Calculated properties

At the DFT (LDA) level, MnCo (P-6m2) shows a DOS near E_F (about ±0.2 eV) of 1.231 states/eV per atom and an average band velocity magnitude at E_F of 3.330 10⁵ m/s.
According to mBJ, NaMg4PAs2 (P4/mmm) has a CBM effective mass of 0.47 m_e.
According to hybrid DFT (HSE06), LaNaSeTe (R-3m) has a ΔE_f of -1.73 eV/atom.
At the DFT (r2SCAN) level, BaCaAsBr (R-3m) (in the BaCaSbBr lattice) shows a theoretical minimum direct band gap of 2.429 eV.
At the DFT (PBEsol) level, orthorhombic ZnGeN2 (Pna21) (+2% uniaxial strain along [100]) shows an atomic volume of 11.4 Å3/atom. When unstrained ZnGeN2 (Pna21) is measured, the volume is 11.40 Å³/atom (diffraction).
According to DFT (r2SCAN), MgCu2Ga (P4/mmm) has an atomic volume of 13.9 Å3/atom.
According to GFN1-xTB (tight binding), ordered InP0.8As0.2 (Imm2) has a polycrystalline shear modulus in the Voigt-Reuss-Hill approximation of 22.87 GPa, an E_Hill of 61.36 GPa, a polycrystalline Poisson's ratio ν (Hill average) of 0.342, a H_V (empirical estimate) of 3.454 GPa, a polycrystalline longitudinal elastic wave velocity v_l of 4.459 km/s and a transverse elastic wave velocity in the polycrystal of 2.188 km/s.
At the DFT (PBEsol) level, Sn4ZnTe5 (I4) shows a mass per unit volume of 6.637 g cm⁻³, a mean nearest-neighbour distance of 2.926 angstrom, an a-axis length of 9.707 angstrom, a unit-cell parameter c of 6.258 angstrom and an average of the 5 shortest interatomic distances from the Zn site of 2.860 angstrom.
At the hybrid DFT (HSE06) level, MnCoPtNi (Pmmm) (+1.5% biaxial strain in the (001) plane, other dimensions held) shows a lowest q = 0 optical phonon frequency ν_opt (minus sign if imaginary) of 138.1 cm^-1.
According to PET-OMat-S (machine-learned potential), SrNiCuSi (R3m) has a polycrystalline shear modulus in the Voigt-Reuss-Hill approximation of 30.34 GPa, an E_Hill of 79.49 GPa, a second-order elastic constant C11 of 164.8 GPa, a second-order elastic constant C12 of 60.20 GPa, a second-order elastic constant C13 of 30.34 GPa and a second-order elastic constant C33 of 92.43 GPa.
At the DFT (PBEsol) level, CsAuF6 (R-3m) (+0.5% biaxial strain in the (0001) plane) (remark: without LO-TO splitting) shows a highest Γ-point phonon frequency of 615 cm^-1. Measurements on unstrained CsAuF6 (R-3) find a highest zone-centre phonon of 640 cm⁻¹ (powder, infrared absorption).
According to hybrid DFT (HSE06), SrTiF5 (C2/c) has a lowest q = 0 optical phonon frequency ν_opt (minus sign if imaginary) of 50.08 cm^-1.
According to BEEF-vdW, RuIr (Pmma) has an atomic volume of 14.3 Å3/atom.
According to MS1, KScTe2 (R-3m) has a harmonic average of the effective mass of holes over crystal directions of 0.335 m_e.
At the DFT (r2SCAN) level, LaAl2SiSn (P3m1) shows a DOS near E_F (about ±0.2 eV) of 0.373 states/eV per atom, a polarization-averaged intraband plasma energy of 4.011 eV, a basal-plane Drude plasma energy ħω_p of 4.801 eV, a free-carrier plasma energy in the c direction of 1.473 eV, a direction-averaged ρλ of 20.32 10⁻¹⁶ Ω m² and a ρλ figure of merit for basal-plane transport of 14.36 10⁻¹⁶ Ω m².
According to DFT (PBEsol), KRb2Ag3Sb2 (R-3m) has a ΔE_f of -0.29 eV/atom.